PBE predicts that ordered ScGa0.5Al0.5O3 (space group R3) (remark: doubtful) has a directionally averaged hole effective mass (harmonic mean) of 2.495 m0.
HSE06@PBE gives InAlB3N5 (space group Cm) a calculated band gap Eg of 3.30 eV.
EAM (force field) predicts that the (001) surface of Au (14.6 Å thick film) has a γ_surf of 0.92 J/m2. In experiments on Au (fcc, Fm-3m), the mean surface energy is 1.4 J/m² (solid surface tension).
PBEsol gives Al-site Zn (Zn_Al) in ordered In0.5Al0.5P0.5Sb0.5 (space group P3m1) (1 of 9 replaced) a lattice parameter a of 4.227 Å, a unit-cell edge length c of 6.997 Å, a doped-site bond distance d_avg, averaged over the 4 nearest neighbours of 2.530 Å and a relative change in volume per atom of -0.536 %.
PBEsol predicts that the (11-20) surface of ordered Ga0.8Al0.2P0.4As0.6 (space group R3m) (7.9 Å thick film) has an ionization energy of 5.19 eV.
PBE predicts that the (001) surface of FeMo2 (space group Fmmm) (6.4 Å thick film) has a γ_surf of 2.94 J/m2.
PBEsol gives Nb substituting for Zr in Hf3ZrMo2N6 (space group R3) (1 in 4) a mean density of states in a window of roughly ±0.4 eV centred on EF of 0.393 states/eV per atom.
RPBE predicts that quartz-type GeO2 has a calculated band gap Eg of 3.67 eV. Experimentally, it has a band gap of 6.6 eV (hexagonal, quartz type).
PBE gives the (10-11) surface of ilmenite NaSbO3 (space group R-3) (13.5 Å thick film) an average nearest-neighbour interatomic distance of 2.056 Å, an extent of the slab's atomic coordinates along the surface normal of 13.16 Å and a minimum distance between any two atoms of 1.867 Å.
MACE-MPA-0 (machine-learned potential) predicts that Al5Cu4Ni (space group Cm) has a ΔEf of -0.31 eV per atom.
PBE gives Ga-site Cd (Cd_Ga) (site 3 of 3) in ordered In0.5Ga0.375Al0.125N (space group Pm) (1 of 6 replaced) a lattice parameter a of 8.119 Å, a b of 3.387 Å, a unit-cell edge length c of 8.124 Å, a doped-site bond distance d_avg, averaged over the 4 nearest neighbours of 2.243 Å and a relative change in volume per atom of 2.219 %.
HSE06 predicts that O-site N (N_O) (site 3 of 3) in ordered Sn0.75Ge0.25O2 (space group Immm) (1 of 16 replaced) (remark: doubtful) has a cell spin magnetic moment of 1 Bohr magnetons.
vdW-DF gives neutral Ga on the Te site (Ga_Te) (site 2 of 3) in ordered GaTe0.75Se0.25 (space group P3m1) (32-atom simulation cell) (remark: doubtful: the moment doesn't fit the electron count, so bands are partly filled on this k-mesh) a cell spin magnetic moment of 0.556 Bohr magnetons and a largest local magnetic moment (spin contribution) of 0.176 Bohr magnetons.
PBEsol gives zinc-blende SnC a lattice parameter a of 5.032 Å.
PBE gives the (010) surface of ordered TiSi0.5Ge0.5 (space group C2/m) (7.3 Å thick film) an average nearest-neighbour interatomic distance of 2.634 Å, an extent of the slab's atomic coordinates along the surface normal of 5.911 Å and a minimum distance between any two atoms of 2.563 Å.
PBEsol+D3 gives the (110) surface of Sn2F3I (space group Cmcm) (4.1 Å thick film) an ionization energy of 5.69 eV.
LDA predicts that ordered Ge0.875Sn0.125 (space group P3m1) has a lattice parameter a of 4.055 Å and a unit-cell edge length c of 13.28 Å.
PET-OMAD-S (machine-learned potential) gives TaWCN (space group Pmm2) a G_VRH of 214.1 GPa, a Hill Young's modulus EH of 531.4 GPa and a ν (Hill average) of 0.241.
PBEsol gives the (11-20) surface of AlLaH6 (space group R-3m) (16.1 Å thick film) an ionization energy of 5.32 eV.
AM05 predicts that a neutral Co vacancy in CoAl2O4 (space group Fd-3m) (28-atom cell) has a calculated largest gap near EF of 0.380 eV and a calculated HOMO-LUMO gap of 0.000 eV. Experimentally, CoAl2O4 (Fd-3m) has a band gap of 3.9 eV (powder, nanostructure, diffuse reflectance).
r²SCAN gives the (110) surface of GaAuLi2 (space group F-43m) (6.5 Å thick film) a work function φ of 3.75 eV.
PBE gives a freestanding sheet of ordered MoSe0.5S1.5 (remark: doubtful: it includes the strain energy of another functional's geometry) a ΔEf of -0.82 eV per atom.
PBE predicts that A15 GaV3 (space group Pm-3n) has a largest local magnetic moment (spin contribution) of 0.175 Bohr magnetons.
PBEsol predicts that the (100) surface of ordered Hf0.5Ti0.5O2 (space group C2/m) (6.0 Å thick film) has a γ_surf of 0.65 J/m2.